* SmSF (space group P4/nmm), (100) surface, 3.9 Å film: r²SCAN electron affinity 5.90 eV
* cubic NbRb<sub>2</sub>Cl<sub>6</sub> (space group Fm-3m, No. 225), bismuth on the niobium site (BiNb), 1 in 4: GGA-PBEsol (remark: doubtful: the average over energy may be far from the value at the Fermi level itself, and can even change the other way) density of states within about 0.4 eV of the Fermi level 0.615 states/eV per atom
* orthorhombic Mo<sub>3</sub>WS<sub>4</sub>Te<sub>4</sub> (space group Pmm2, No. 25), neutral tellurium vacancy defect (VTe) (next to 2 Mo and 1 W), 24-atom cell, from the pure elements: MACE-MPA-0 (machine-learned potential) (remark: doubtful: it includes the strain energy of another functional's geometry) defect formation energy 1.98 eV
* SrPd2ZnAl (space group I-4m2), (100) surface, 8.3 Å film: OFR2 (remark: doubtful: it includes the strain energy of another functional's geometry) surface energy 1.07 J/m2
* orthorhombic InZn<sub>4</sub>Pt<sub>3</sub>Sr<sub>2</sub> (space group C222, No. 21), cadmium on the zinc site (CdZn) (site 1 of 3), 1 in 12: GGA-PBEsol lattice constant a 5.884 Å, lattice constant b 5.921 Å, lattice constant c 11.50 Å, mean distance from the doped site to its 4 nearest neighbours 2.693 Å, change in volume per atom 1.163 %
* La5FeAg2 (space group Pbam): AM05 density of states within about 0.4 eV of the Fermi level 1.156 states/eV per atom
* Ga2AlSb3 (space group Cm), neutral Sb vacancy (next to 2 Al and 2 Ga), 36-atom cell: GGA-PBEsol calculated gap between filled and empty levels 0.000 eV
* monoclinic Sn<sub>2</sub>InAu<sub>8</sub>(0 0 1) surface (space group C2/m, No. 12), 19.3 Å film: GGA-PBEsol (remark: doubtful: the cells may differ in a second way, such as a distortion that only some of them made, so their differences needn't come from the stated change) surface energy 0.62 J/m2
* tetragonal Cu<sub>2</sub>NiTi (space group P4/nmm, No. 129): GGA-PBEsol energy of formation -0.20 eV/atom
* monoclinic Hf<sub>3</sub>Co<sub>2</sub>Si<sub>4</sub> (space group C2/m, No. 12): GGA-PBEsol (remark: without LO-TO splitting) top optical phonon 454 cm-1
* monoclinic SnAlIr<sub>2</sub>Fe<sub>12</sub> (space group P2/m, No. 10): r²SCAN mean distance from Al to its 8 nearest neighbours 2.549 Å, mean distance from Sn to its 8 nearest neighbours 2.617 Å
* cubic CaSr<sub>3</sub>Se<sub>4</sub> (space group Pm-3m, No. 221): GGA-PBEsol density 4.457 g/cm³, mean distance to the nearest neighbour 3.066 Å, lattice constant a 6.132 Å, mean distance from Sr to its 6 nearest neighbours 3.066 Å, mean distance from Ca to its 6 nearest neighbours 3.066 Å
* monoclinic GaCuOS (space group P2<sub>1</sub>/c, No. 14): HSEsol (remark: doubtful) hole mass (harmonic mean over directions) 0.740 m_e
* tetragonal PtRh(1 1 0) surface (space group P4/nmm, No. 129), 7.7 Å film: HSE work function 5.43 eV
* hexagonal IrMn<sub>2</sub>N(11-20) surface (space group P-6m2, No. 187), 4.0 Å film: HSEsol net moment 2.06 μB/atom
* L12 CrPt3 (space group Pm-3m): PBEsol+DMFT largest lasting moment of a d shell in the paramagnet 3.506 μB, largest instantaneous moment of a d shell 3.754 μB
* TaMnRuGa (space group F-43m), neutral Ta vacancy, 32-atom cell, from the pure elements: GAM (remark: doubtful: it includes the strain energy of another functional's geometry) defect formation energy 1.66 eV
* BaSrZrTiO6 (space group F-43m): SevenNet-0+D3(BJ) (machine-learned potential) energy of formation -3.29 eV/atom
* MnCo2 (space group Fd-3m), Cr substituting for Mn, 1 in 8: PET-OMat-S (machine-learned potential) substitution energy 0.38 eV
* rhombohedral VBaS<sub>2</sub>O<sub>8</sub> (space group R-3, No. 148): TASK largest spin moment on one atom 2.782 μB
* monoclinic SrCO<sub>3</sub> (space group P2<sub>1</sub>/m, No. 11): GGA-PBEsol transverse speed of sound in a polycrystal 2.723 km/s, elastic Debye temperature 383.4 K; vs measured: SrCO3 (Pnma): transverse speed of sound = 2.8 km/s (isotropic average from Brillouin elastic constants)
* tetragonal Ni<sub>2</sub>Fe (space group I4<sub>1</sub>/amd, No. 141): MACE-MPA-0 (machine-learned potential) elastic constant C44 124.1 GPa, Poisson's ratio (Hill average) 0.293, longitudinal speed of sound in a polycrystal 6.119 km/s, transverse speed of sound in a polycrystal 3.310 km/s, elastic Debye temperature 490.3 K
* tetragonal PdCo<sub>2</sub>Sc<sub>3</sub> (space group P4/mmm, No. 123), zinc on the cobalt site (ZnCo), 1 in 8: r2SCAN+rVV10 (remark: doubtful) net spin moment of the cell 3.173 μB
* tetragonal Pt<sub>5</sub>YMg<sub>4</sub>(1 1 0) surface (space group P4/mmm, No. 123), 9.4 Å film: rev-vdW-DF2 work function 4.32 eV
* monoclinic PtNb<sub>4</sub> (space group C2/m, No. 12): r²SCAN volume 17.2 Å³/atom
* YTi2Ga2 (space group I4/mmm), (100) surface, 6.0 Å film: GGA-PBEsol net moment 0.49 μB/atom
* rhombohedral Sc<sub>2</sub>AsS(11-20) surface (space group R-3m, No. 166), 9.3 Å film: r2SCAN+D3(BJ)-ATM density of states within about 0.2 eV of the Fermi level 0.469 states/eV per atom
* trigonal Al<sub>3</sub>Cu<sub>2</sub>NiZr<sub>3</sub> (space group P31m, No. 157), neutral copper self-interstitial (Cu<sub>i</sub>), 27-atom cell, from the pure elements: GGA-PBEsol defect formation energy 2.65 eV
* cubic AlPd<sub>4</sub>(0 0 1) surface (space group P2<sub>1</sub>3, No. 198), 9.9 Å film: MS-B86bl (remark: doubtful: it includes the strain energy of another functional's geometry) surface energy 1.67 J/m2
* tetragonal CaB<sub>2</sub>C<sub>2</sub> (space group I4/mcm, No. 140): HSE volume 10.6 Å³/atom
* FeSb2Se4 (space group P-1), Br substituting for Se (site 2 of 4), 1 in 16: GGA-PBEsol (remark: not the ground state; doubtful: the cells may differ in a second way, such as a distortion that only some of them made, so their differences needn't come from the stated change) mean distance from the doped site to its nearest neighbour 2.465 Å, change in volume per atom 6.160 %
* tetragonal Mo<sub>3</sub>TaTi<sub>2</sub>(1 1 0) surface (space group P4mm, No. 99), 4.4 Å film: BEEF-vdW calculated band gap 0.00 eV